DFT results

In the lab, unstrained CdTe (F-43m) shows a volume of 34.01 Å³/atom (diffraction). At the WC level, sphalerite-type cadmium(II) telluride (biaxial ε∥ = +2%, (111) plane) shows a volume of 34.7 Å³ per atom.
As measured, unstrained BN (F-43m) has a volume of 5.91 Å³/atom (diffraction). At the optB88-vdW level, BN (F-43m) (+2.4% uniaxial strain along [001]) shows a volume of 6.0 Å³ per atom.
In the lab, Cd2Y (P-3m1) shows a volume of 24.09 Å³/atom (diffraction). According to mBEEF, Cd2Y (Fd-3m) has a volume of 23.9 Å³ per atom.
According to PBEsol, ordered Cs1.5Rb0.5AuP (Pm, No. 6) has a volume of 32.6 Å³ per atom.